Simulation summary

HSE06 hybrid DFT gives fluorine at the oxygen position (F_O) (site 3 of 4) in Be2La2O5 in C2/c (substituted fraction x = 1/20) a theoretical largest eigenvalue gap in the neighborhood of the Fermi level of 5.439 eV and a theoretical E_LUMO − E_HOMO of 0.000 eV. DFT (PBEsol) predicts that SrAg2Te2 in I4/mmm has a theoretical largest eigenvalue gap in the neighborhood of the Fermi level of 0.433 eV and a theoretical E_LUMO − E_HOMO of 0.433 eV. r2SCAN+D3(BJ) predicts that silicon at the phosphorus position (Si_P) in Zn2PBr in I-42d (substituted fraction x = 1/10) has a theoretical largest eigenvalue gap in the neighborhood of the Fermi level of 1.786 eV and a theoretical E_LUMO − E_HOMO of 0.000 eV. r2SCAN meta-GGA gives a neutral In vacancy (site 1 of 2) in CsKIn2I4 in P2/m (32-atom cell) a theoretical largest eigenvalue gap in the neighborhood of the Fermi level of 2.547 eV and a theoretical E_LUMO − E_HOMO of 0.000 eV. M06-2X gives selenium at the oxygen position (Se_O) (4-fold site) in perovskite YGaO3 in Pnma (substituted fraction x = 1/24) a theoretical largest eigenvalue gap in the neighborhood of the Fermi level of 7.928 eV and a theoretical E_LUMO − E_HOMO of 7.928 eV. HSE06 hybrid DFT predicts that Na substituting for Mg (site 1 of 3) in Mg3ZnO4 in Cm (1 in 12) has a theoretical largest eigenvalue gap in the neighborhood of the Fermi level of 3.402 eV, a theoretical E_LUMO − E_HOMO of 0.233 eV, a total magnetic moment per cell of 1 μ_B and a maximum atom-resolved spin moment of 0.375 μ_B. DD-RSH-CAM gives Au substituting for Mg in MgZnS2 in P3m1 (1 in 9) (remark: doubtful: the run may have ended in a false, metastable or unconverged electronic or spin state) a theoretical largest eigenvalue gap in the neighborhood of the Fermi level of 2.866 eV, a theoretical E_LUMO − E_HOMO of 0.000 eV and a maximum atom-resolved spin moment of 0.239 μ_B. DFT (PBEsol) predicts that Ge substituting for Zn (site 1 of 2) in Zn3V2O8 in Cmce (1 in 6) (remark: doubtful) has a theoretical largest eigenvalue gap in the neighborhood of the Fermi level of 1.323 eV. Experiment gives undoped Zn3V2O8 (Cmce) a band gap of 2.96 eV (powder, UV-vis absorption edge with integrating sphere).